Simulation summary

DFT (PBEsol) run on Ga2Al2PSb3 in P-4m2, on the lattice of Ga2Al2AsSb3 (remark: without LO-TO splitting) finished: top zone-centre optical mode = 340 cm-1
DFT (PBEsol) run on tetragonal perovskite lead titanate, -1% biaxial strain in the (110) plane (remark: without LO-TO splitting) finished: top zone-centre optical mode = 640 cm-1; vs measured: unstrained PbTiO3 (tetragonal perovskite, P4mm): highest zone-centre phonon = 626.8 cm⁻¹ (ceramic, 300 K, unpolarised Raman)
PET-MAD-S 1.6 (machine-learned potential) run on As1 In2 P1 in R3m, No. 160 (remark: without LO-TO splitting) finished: top zone-centre optical mode = 298 cm-1
GFN1-xTB (tight binding) run on As1 In3 P2 in P6_3mc, No. 186 (remark: without LO-TO splitting) finished: top zone-centre optical mode = 349 cm-1
MACE-MPA-0 (machine-learned potential) run on Ag1 As2 Ni1 Sr1 in I-4m2, No. 119, +1% biaxial strain in the (001) plane (remark: without LO-TO splitting) finished: top zone-centre optical mode = 182 cm-1
PET-MAD-S 1.6 (machine-learned potential) run on Pb1 Se1 Te1 Zn1 in P3m1, No. 156 (remark: without LO-TO splitting) finished: top zone-centre optical mode = 182 cm-1
vdW-DF run on Sn3PtS8 in R-3m, -0.8% biaxial strain in the (0001) plane (remark: without LO-TO splitting) finished: top zone-centre optical mode = 311 cm-1
DFT (PBE) run on Cd4 Se1 Te3 in P3m1, No. 156, +2% biaxial strain in the (0001) plane (remark: without LO-TO splitting) finished: top zone-centre optical mode = 170 cm-1
DFT (PBEsol) run on ScPb2TaO6 in Amm2, +0.5% uniaxial strain along [001] (remark: without LO-TO splitting) finished: top zone-centre optical mode = 743 cm-1; vs measured: unstrained ScPb2TaO6 (Fm-3m): highest zone-centre phonon = 830 cm⁻¹ (Raman scattering)
r2SCAN meta-GGA run on Al2 As2 Ga1 P1 in I-4m2, No. 119, +2% biaxial strain in the (001) plane (remark: without LO-TO splitting) finished: top zone-centre optical mode = 408 cm-1
DFT-LDA run on Au2 Cd1 Ge1 Se4 in I-42m, No. 121 (remark: without LO-TO splitting) finished: top zone-centre optical mode = 254 cm-1
MACE-MPA-0 (machine-learned potential) run on O6 Pb2 Ru1 Zr1 in I4mm, No. 107 (remark: without LO-TO splitting) finished: top zone-centre optical mode = 742 cm-1